First-principles data

Within PBE+U, Zn2CoK2O4 [C2/c] is found to have a unit cell dimension a of 14.98 Å, a b-axis lattice constant of 6.484 Å, a c-axis lattice parameter of 5.815 Å and a β (conventional cell) of 103.5 degrees. Ti4Si3Ge [Pmmm] (under biaxial strain of -1% in the (010) plane) was studied in PBEsol, where its unit cell dimension a equals 3.592 Å, its b-axis lattice constant equals 4.268 Å, its c-axis lattice parameter equals 15.02 Å, its calculated density equals 5.023 g/cc, its average nearest-neighbor distance ⟨dNN⟩ equals 2.592 Å and its minimum first-shell distance around Si equals 2.574 Å. PbHgAuP2 [Cm] was studied in PBEsol, where its unit cell dimension a equals 11.24 Å, its b-axis lattice constant equals 3.233 Å, its c-axis lattice parameter equals 12.55 Å, its calculated density equals 10.13 g/cc, its average nearest-neighbor distance ⟨dNN⟩ equals 2.493 Å and its β (conventional cell) equals 106.6 degrees. cubic double perovskite TaBiBa2O6 was studied in PBEsol, where its unit cell dimension a equals 8.570 Å, its calculated density equals 8.025 g/cc, its average nearest-neighbor distance ⟨dNN⟩ equals 2.224 Å and its minimum distance from Bi to any other atom equals 2.304 Å. Measurements on EuTe (Fm-3m) find a = 6.598 Å (298.15 K) and a density of 6.48 g/cm³. Within PBEsol, EuTe (europium telluride) [Fm-3m] is found to have a unit cell dimension a of 6.373 Å, a calculated density of 7.174 g/cc, an average nearest-neighbor distance ⟨dNN⟩ of 3.186 Å, a minimum first-shell distance around Eu of 3.186 Å and a longest Eu–neighbour distance in the first coordination sphere of 3.186 Å. NbTa3O10 [Pmm2] (under biaxial strain of +1% in the (100) plane) was studied in PBE, where its unit cell dimension a equals 3.850 Å, its b-axis lattice constant equals 7.495 Å, its c-axis lattice parameter equals 6.297 Å, its calculated density equals 7.271 g/cc, its average nearest-neighbor distance ⟨dNN⟩ equals 1.943 Å and its minimum first-shell distance around Nb equals 1.908 Å. Within PBE, TiGeO4 [Pmmm] (uniaxial strain ∥ [100]: +2%) is found to have a unit cell dimension a of 2.987 Å, a b-axis lattice constant of 6.435 Å, a c-axis lattice parameter of 6.442 Å, a calculated density of 4.948 g/cc, an average nearest-neighbor distance ⟨dNN⟩ of 1.943 Å and a minimum first-shell distance around Ge of 1.931 Å. Within r2SCAN, AlGa4P5 [R3m] is found to have a unit cell dimension a of 3.857 Å, a c-axis lattice parameter of 47.22 Å, a calculated density of 3.773 g/cc, an average nearest-neighbor distance ⟨dNN⟩ of 2.360 Å, a minimum first-shell distance around Al of 2.361 Å and a longest Al–neighbour distance in the first coordination sphere of 2.365 Å. In the lab, CdS (wurtzite, P63mc) at ambient pressure shows a density of 4.84 g/cm³. Within PBE, CdS (cadmium sulphide) [P63mc] (under an applied pressure of 3 GPa) is found to have a unit cell dimension a of 4.123 Å, a c-axis lattice parameter of 33.63 Å, a calculated density of 4.846 g/cc, an average nearest-neighbor distance ⟨dNN⟩ of 2.524 Å, a minimum first-shell distance around S of 2.523 Å and a longest S–neighbour distance in the first coordination sphere of 2.525 Å. NiPdTe4 [P2/m] was studied in PBE+D3(BJ), where its unit cell dimension a equals 5.073 Å, its b-axis lattice constant equals 3.930 Å, its c-axis lattice parameter equals 6.871 Å, its calculated density equals 8.189 g/cc, its average nearest-neighbor distance ⟨dNN⟩ equals 2.605 Å and its β (conventional cell) equals 90.25 degrees. ZrHfPb2O6 [Fm-3m] was studied in r2SCAN, where its unit cell dimension a equals 8.292 Å, its calculated density equals 9.090 g/cc and its average nearest-neighbor distance ⟨dNN⟩ equals 2.240 Å. When PtCdF6 (R-3) is measured, a = 5.116 Å (single crystal, X-ray diffraction) and the density is 6.28 g/cm³ (LiSbF6 type, powder). PtCdF6 [R-3] was studied in PBEsol, where its unit cell dimension a equals 5.124 Å, its c-axis lattice parameter equals 14.54 Å, its calculated density equals 6.353 g/cc and its average nearest-neighbor distance ⟨dNN⟩ equals 1.975 Å. CuNiHf2 [Amm2] (under biaxial strain of -1% in the (001) plane) was studied in PBEsol, where its unit cell dimension a equals 4.025 Å, its b-axis lattice constant equals 3.194 Å, its c-axis lattice parameter equals 9.910 Å, its calculated density equals 12.49 g/cc, its average nearest-neighbor distance ⟨dNN⟩ equals 2.596 Å and its minimum first-shell distance around Cu equals 2.540 Å. Ni4YDySi4 [P4/mmm] was studied in PBE, where its unit cell dimension a equals 3.949 Å and its c-axis lattice parameter equals 9.573 Å. AlB3N4 [P-4m2] (-1.5% biaxial strain in the (110) plane) was studied in r2SCAN, where its unit cell dimension a equals 2.664 Å, its c-axis lattice parameter equals 7.649 Å, its calculated density equals 3.533 g/cc, its average nearest-neighbor distance ⟨dNN⟩ equals 1.615 Å, its minimum first-shell distance around Al equals 1.799 Å and its longest Al–neighbour distance in the first coordination sphere equals 1.799 Å. La2ScAlO6 [R-3] (+1.6% biaxial strain in the (0001) plane) was studied in PBE, where its unit cell dimension a equals 5.707 Å, its c-axis lattice parameter equals 13.41 Å, its calculated density equals 5.871 g/cc, its average nearest-neighbor distance ⟨dNN⟩ equals 2.068 Å, its minimum first-shell distance around O equals 1.955 Å and its longest O–neighbour distance in the first coordination sphere equals 2.112 Å.